Computed values

| formula | space group | theory | result | measured |
|---|---|---|---|---|
| ordered AlP$_{0.75}$As$_{0.25}$ | R3m, #160 | PET-OMAD-S (machine-learned potential) | cell volume per atom 21.0 Å^3/atom | - |
| C15 Laves phase V$_2$Ta | - | DFT-PBEsol | cell volume per atom 14.6 Å^3/atom | volume 15.29 Å³/atom (diffraction) |
| PtCu3 | Pm-3m | PET-OMAD-S (machine-learned potential) | polycrystalline longitudinal sound velocity 4.509 km s⁻¹; shear sound speed (polycrystalline) 2.144 km s⁻¹; θ$_D$ from elastic constants 310.9 K | - |
| KTaO$_3$ (potassium tantalum oxide) | Pm$\bar{3}$m, #221 | DFT-PBE | calculated direct band gap 2.866 eV | smallest direct gap 4.15 eV (295 K, spectroscopic ellipsometry) |